Simulation summary

r²SCAN+D3(BJ) gives a sheet of I-Cu2WS4 in I-42m (1-layer-thick film) a CBM depth below vacuum of 4.08 eV.
PBEsol predicts that a (0001) slab of corundum-type In2O3 in R-3c (slab thickness = 9.8 Å) has a valence band maximum below the vacuum level of 6.46 eV. When In2O3 (Ia-3) is measured, the ionisation energy is 8.15 eV.
PBE predicts that a neutral B-on-P antisite in zinc-blende BP in F-43m (54-atom cell) has an average outward relaxation of the first-neighbor shell around the defect of -0.133 Å and a largest displacement of a host atom of 0.133 Å.
HSE06@PBE predicts that a (110) slab of Rb3BrI2 in P4/mmm (slab thickness = 12.1 Å) has a valence band maximum below the vacuum level of 5.76 eV.
HSE06 predicts that a sheet of HfSnS2Se2 in P2/m (2-layer) (remark: doubtful: the gap is so narrow that the bands may be crossed or inverted) has a calculated smallest direct gap of 0.914 eV.
rev-vdW-DF2 predicts that a neutral molybdenum vacancy in ordered W0.5Mo0.5Te2 in P-6m2 (24 atoms/cell) has an average outward relaxation of the first-neighbor shell around the defect of -0.069 Å and a largest displacement of a host atom of 0.084 Å.
PBE gives InS in Pnnm a lattice parameter a of 4.824 Å, a length of lattice vector b of 10.69 Å, a c-axis lattice parameter of 3.990 Å, a density of 4.743 g/cm3, a mean distance to the closest neighbouring atom of 2.540 Å and a smallest interatomic separation of 2.540 Å. When InS (Pnnm) is measured, a = 4.451, b = 10.65, c = 3.946 Å (orthorhombic, single crystal, 275 K, single-crystal X-ray diffraction, on the paper's own axes) and the density is 5.18 g/cm³.
HSE06@PBE predicts that a (11-20) film of gallium aluminum antimonide GaAl2Sb3 (~9 Å slab cut parallel to {110} of the cubic parent structure, with As occupying the outermost Sb sites) has a CBM depth below vacuum of 3.86 eV.